Calculations on InBGaAl₂P₅ (#160) with PET-MAD-S 1.6 (machine-learned potential) yield a volume per atom of 20 Å³ per atom.
Calculations on Ge₂Si₂N₄SO (#8) with MACE-MPA-0 (machine-learned potential) yield a volume per atom of 14 Å³ per atom.
With PBEsol, we obtain for BiMnO₃ (bismuth manganese trioxide) (#161) a volume per atom of 12 Å³ per atom.
With SevenNet-l3i5 (machine-learned potential), we obtain for CaPbTi₂O₆ (#123) a volume per atom of 12 Å³ per atom.
With PBEsol, we obtain for Zr₂SiGe (#31) a volume per atom of 18 Å³ per atom.
With PBEsol, we obtain for VGeO₄ (#65) a volume per atom of 10 Å³ per atom.
Calculations on BaSi2 (P6/mmm) with PET-MAD-S 1.6 (machine-learned potential) yield a volume per atom of 25 Å³ per atom. When it is measured, the volume is 26.87 Å³/atom (diffraction).
Calculations on WHf₃O₈ (#21) with PBEsol yield a volume per atom of 13 Å³ per atom.